Computed values

formula & space group & system & observed & functional & remark & result \\
\hline
CsMgTlF₄ & I4mm, No. 107 & - & - & MS2 & - & calculated widest gap near the Fermi level 4.433 eV; calculated gap between filled and empty levels 4.433 eV \\
ferroelectric LiNbO3 & R3c & Au substituting for Li, 1 in 8 & undoped LiNbO3 (trigonal, R3c): band gap = 4.2 eV (single crystal) & PBE0 & - & calculated widest gap near the Fermi level 4.402 eV; calculated gap between filled and empty levels 4.402 eV \\
NbO₂I & - & point defect Br_I in a sheet, Br doping level: 25% & - & HSEsol & - & calculated widest gap near the Fermi level 1.861 eV; calculated gap between filled and empty levels 1.861 eV \\
ScGaAlN₃ & Cmc2₁, No. 36 & neutral point defect Ga_Sc, calculated in a cell of 24 atoms & - & DFT (r2SCAN) & - & calculated widest gap near the Fermi level 3.187 eV; calculated gap between filled and empty levels 3.187 eV \\
CsB₃H₃ & Fm3̄m, No. 225 & neutral point defect Cuᵢ, calculated in a cell of 28 atoms & - & hybrid DFT (HSE06) & - & calculated widest gap near the Fermi level 4.165 eV; calculated gap between filled and empty levels 0.000 eV \\
Ruddlesden-Popper K₃Ni₂F₇ & - & point defect Cs_K (9-fold site), substitution level 1/6 & - & DFT (r2SCAN) & not the ground state & calculated widest gap near the Fermi level 2.557 eV; calculated gap between filled and empty levels 2.557 eV \\
Ca₃BSbO₃ & P6₃/mmc, No. 194 & point defect Al_B, substitution level 1/6 & - & M06-SX & - & calculated widest gap near the Fermi level 2.760 eV; calculated gap between filled and empty levels 2.760 eV \\
chalcopyrite silver gallium diselenide & - & point defect Sn_Ga, substitution level 1/8 & undoped AgGaSe2 (chalcopyrite, I-42d): band gap = 1.8 eV (298 K) & hybrid DFT (HSE06) & - & calculated widest gap near the Fermi level 0.857 eV; calculated gap between filled and empty levels 0.000 eV \\
NaCl-type magnesium selenide & - & point defect Nb_Mg, substitution level 1/16 & undoped MgSe (zinc blende, F-43m): band gap = 4.05 eV (300 K) & DFT (PBEsol) & - & calculated widest gap near the Fermi level 1.469 eV; calculated gap between filled and empty levels 0.104 eV \\
CuRhSnSe4 & Imma & Cd substituting for Rh, 1 in 4 & - & TPSSh & - & calculated widest gap near the Fermi level 0.476 eV; calculated gap between filled and empty levels 0.000 eV \\
BaLaNiBiO₆ & Cm, No. 8 & neutral point defect V_O (site 2 of 4), calculated in a cell of 30 atoms & - & HISS & doubtful & calculated widest gap near the Fermi level 1.206 eV \\
alpha-nickel molybdate & C2/m, No. 12 & point defect Ta_Mo (site 1 of 2), substitution level 1/4 & undoped NiMoO4 (C2/m): optical gap = 2.81 eV (powder, UV-Vis diffuse reflectance) & hybrid DFT (HSE06) & - & calculated widest gap near the Fermi level 2.943 eV; calculated gap between filled and empty levels 0.000 eV; net spin moment of the cell 7 μB; largest spin moment on one atom 1.706 μB \\
molybdic oxide-II & P2₁/m, No. 11 & point defect Gd_Mo, substitution level 1/8 & undoped MoO3 (orthorhombic alpha-MoO3, Pnma): band gap = 3.2 eV & r²SCAN+rVV10 & doubtful & calculated widest gap near the Fermi level 1.354 eV \\
orthorhombic digallium triselenide & Imm2, No. 44 & point defect Cd_Ga, substitution level 1/18 & undoped Ga2Se3 (phase not stated): band gap = 1.9 eV & hybrid DFT (HSE06) & - & calculated widest gap near the Fermi level 1.605 eV; calculated gap between filled and empty levels 0.000 eV \\
BeHg₆Te₇ & R3, No. 146 & neutral point defect Teᵢ, calculated in a cell of 28 atoms & - & hybrid DFT (HSE06) & - & calculated widest gap near the Fermi level 0.883 eV; calculated gap between filled and empty levels 0.883 eV \\
Cd₂ZnS₃ & Cm, No. 8 & - & - & DFT (PBEsol) & - & calculated widest gap near the Fermi level 1.242 eV; calculated gap between filled and empty levels 1.242 eV \\
AlSeI & C2/m, No. 12 & point defect S_I, substitution level 1/12 & - & HISS & - & calculated widest gap near the Fermi level 3.022 eV; largest spin moment on one atom 0.205 μB \\
CsC & Pnma, No. 62 & point defect P_C (6-fold site), substitution level 1/16 & - & r²SCAN+D3(BJ)-ATM & - & calculated widest gap near the Fermi level 1.867 eV; calculated gap between filled and empty levels 0.475 eV \\
tavorite-type HFeSO₅ & - & neutral point defect V_O (site 2 of 3), calculated in a cell of 32 atoms & - & hybrid DFT (HSE06) & not the ground state & calculated widest gap near the Fermi level 2.786 eV; calculated gap between filled and empty levels 2.786 eV; net spin moment of the cell 20 μB; largest spin moment on one atom 4.229 μB \\
CsSnFBr₂ & P1̄, No. 2 & - & - & hybrid DFT (HSE06) & - & calculated widest gap near the Fermi level 3.627 eV; calculated gap between filled and empty levels 3.627 eV \\
Ag₂ZnSnS₄ (silver zinc tin sulfide) & I4̄2m, No. 121 & - & - & hybrid DFT (HSE06) & - & calculated widest gap near the Fermi level 1.387 eV; calculated gap between filled and empty levels 1.387 eV \\
Ca₆Ge₂O & P2₁/c, No. 14 & point defect S_O, substitution level 1/4 & - & r²SCAN+D3(BJ) & - & calculated widest gap near the Fermi level 0.513 eV; calculated gap between filled and empty levels 0.513 eV \\
ordered GaTe₀.₂₅Se₀.₇₅ & P6₃mc, No. 186 & point defect Ge_Ga (site 1 of 4), Ge doping level: 4.17% & - & HSE06+D3(BJ) & doubtful: the k-mesh, or the interpolation on it, may be too coarse & calculated widest gap near the Fermi level 0.592 eV; calculated gap between filled and empty levels 0.022 eV; net spin moment of the cell 1 μB; largest spin moment on one atom 0.143 μB \\
ordered Cs₂Rb₀.₅K₀.₅Sb & P6̄m2, No. 187 & - & - & hybrid DFT (HSE06) & - & calculated widest gap near the Fermi level 0.671 eV; calculated gap between filled and empty levels 0.671 eV \\